Calculated properties

We ran PBE on the ordered Ga₀.₅Al₀.₅As(11-20) surface (P3m1, No. 156) (8.1 Å thick film) and found that its surface formation energy is 0.5 J m-2. Experiment gives bulk Ti (P63/mmc) a band gap of 0 eV (a metal, no gap). We ran PBE on the α-titanium(11-20) surface (P6₃/mmc, No. 194) (10.3 Å thick film) and found that its theoretical bandgap energy is 0.0 eV. When Bi₄Se₃SI₄ (Pm, No. 6) is calculated with LDA, the CBM effective mass is 0.27 m₀. When an isolated sheet of La₂TeI₂ (R-3m, No. 166) (1L) is calculated with PBE+D3(BJ), the E_form is -1.6 eV atom⁻¹.